First-principles data

* Sn3S2 (space group P21/m): DFT (PBEsol) computed band gap Eg 0.00 eV
* In2Al4N5Sb (space group P3m1), at 3 GPa: DFT (PBE) computed band gap Eg 0.00 eV
* trigonal SnSSe (space group P3m1): hybrid DFT (HSE06) computed band gap Eg 1.20 eV [experiment: SnSSe (alloy, P-3m1): band gap 1.59 eV (nanostructure, diffuse reflectance)]
* TaPtS4 (space group P2/m): LDA (VWN) computed band gap Eg 0.00 eV
* monoclinic Mg₁₀TlGa (space group C2): LAK computed band gap Eg 0.00 eV
* cubic perovskite LaAlO₃: DFT (r2SCAN) computed band gap Eg 4.02 eV [experiment: LaAlO3 (perovskite): band gap 5.6 eV (d-state bandgap)]
* rhombohedral Pb₂ZrTiO₆ (space group R3m): DFT (LDA) computed band gap Eg 2.55 eV
* epsilon-InSe (space group P-6m2): HSE06@PBE computed band gap Eg 0.89 eV [experiment: band gap 1.31 eV (4 K, near-band-edge photoluminescence peak)]
* La2ScTa (space group Pmm2): SCAN computed band gap Eg 0.00 eV
* monoclinic CdZn₂O₃ (space group Cm), under +0.75% shear between [100] and [010]: PBE0@PBE computed band gap Eg 2.52 eV
* TaNb2P3 (space group I4/mmm), at 4 GPa: AM05 computed band gap Eg 0.00 eV
* trigonal S (space group P3₁21), +2.25% equibiaxial strain in (0001), other strain components zero: HSE06@PBE computed band gap Eg 2.90 eV [experiment: unstrained S (Fddd): band gap 2.6 eV (300 K)]
* monoclinic ZrCl₄ (space group P2/c), uniaxial [010] strain of -4.5%: PBE0@PBE computed band gap Eg 5.77 eV
* cubic ScSn₃Si₄ (space group Pm3̄m), +1.5% (001) biaxial strain: DFT (LDA) computed band gap Eg 0.00 eV
* La2Ti2O7 (space group Cmc21), +1.2% shear strain between [010] and [100]: hybrid DFT (HSE06) computed band gap Eg 4.44 eV [experiment: La2Ti2O7 (P21): optical gap 4.05 eV (from a Tauc plot, at an unstated temperature, by diffuse reflectance, on a powder)]
* cubic BN: TASK computed band gap Eg 5.42 eV [experiment: band gap 6.0 eV (cubic, uncertainty 0.5 eV, X-ray emission spectra)]
* hexagonal AuPbO₂ (space group P6₃/mmc): DFT (LDA) computed band gap Eg 0.00 eV
* rock-salt VC (space group Fm-3m), +1.6% biaxial strain in the (001) plane: DFT (PBE) computed band gap Eg 0.00 eV [experiment: unstrained VC (NaCl type, Fm-3m): band gap 0 eV (a metal, no gap)]
* rhombohedral PbGeAs₂ (space group R3m), using the PbSiAs₂ cell parameters: rev-vdW-DF2 computed band gap Eg 0.00 eV
* trigonal HfReS₂Se₂ (space group P3m1), +1.5% (0001) biaxial strain: rev-vdW-DF2 computed band gap Eg 0.00 eV
* CdZnTe2 (space group P3m1): DFT (PBE) computed band gap Eg 0.66 eV
* trigonal SnSi₇C₄Ge₄ (space group P3m1): DFT (r2SCAN) computed band gap Eg 0.00 eV
* monoclinic WMoGe₂Si₂ (space group Cm): AM05 computed band gap Eg 0.00 eV
* tetragonal Ge₃HfSn₂O₉ (space group P4mm), using the Ge₃HfTi₂O₉ cell parameters: hybrid DFT (HSE06) computed band gap Eg 2.57 eV